crystal	symmetry	case	theory	theoretical VBM–CBM gap [eV]	lab value
Ba4Hf3O12Pb	No. 123	-	PBEsol	1.2	-
ordered In0.75Al0.25P0.25As0.75	No. 160	-	HISS	1.5	-
ordered Ba0.25Sr0.5Ca0.25O	No. 65	-	r²SCAN	3.2	-
cubic aluminium arsenide	-	+2% biaxial strain in the (111) plane	r²SCAN	1.7	unstrained AlAs (F-43m): band gap 2.15 eV (300 K)
magnesium metaniobate	No. 60	-	HSE06	5.2	optical gap 4.2 eV (single crystal, 15 K, optical absorption edge)
ordered ZrNbAl0.75Ga0.25	No. 38	-	SOGGA11	0.0	-
CdNaTe2Tl	No. 12	-	TPSSh	1.7	-
ordered AgPbBr0.5Cl2.5	No. 8	-	HSE06	3.7	-
yellow mercury diiodide	No. 36	at 0.5 GPa	HSE06+D3	3.0	HgI2 (β, Cmc21) at ambient pressure: band gap 2.39 eV
NaMg2AlS4	I-42m	-	HSE06	4.5	-
9R-barium ruthenium trioxide	-	-0.8% uniaxial strain along [0001]	HSE06	0.0	-
strontium yttrate	No. 63	-	HSEsol+SOC	4.6	SrY2O4 (Pnma): band gap 6.1 eV (vacuum-ultraviolet reflectance)
AuCuIn4	No. 97	-	HSE06	0.0	-
HfSe2Br2	C2/m	-	r²SCAN+rVV10	1.5	-
Sr4PbO5	I4	-	RS-DDH	4.4	-
CoGaLa2	No. 160	-	AM05	0.0	-
GaZn5	No. 164	on the lattice of GaAl5	HSE06	0.0	-
As3Ni4Zn	No. 187	-	PBEsol	0.0	-
LiFeF4	Cmmm	+1.6% uniaxial strain along [100], other dimensions held	r²SCAN	2.1	-
B3KS5	No. 1	+1.2% uniaxial strain along [010]	DD-PBE0	4.4	-
MoNi2Pt	No. 139	-	GAM	0.0	-
PtW3	No. 10	-	HSEsol	0.0	-
Ga4PN2Sb	P-4m2	-	HSE12	0.0	-
Bi3S6Sc	No. 148	-	rev-vdW-DF2	1.7	-
Ga2HfMgO6	No. 146	-1.2% uniaxial strain along [11-20]	AK13	4.8	-
WNi3	R-3m	-	PBEsol+DMFT	0.0	-
BaGa2Sn3	No. 191	-	WC	0.0	-
Ag5Mg	No. 216	-	r²SCAN-L	0.0	-
tetragonal IrV	-	+0.5% biaxial strain in the (100) plane	HSE06	0.0	-
BrCLaN2	No. 11	on the lattice of LaCN2Cl	r²SCAN50	7.4	-
CaNi2P4	No. 139	-	PBEsol	0.0	-
In2N4ScY	No. 99	-2% biaxial strain in the (001) plane	MS2	0.9	-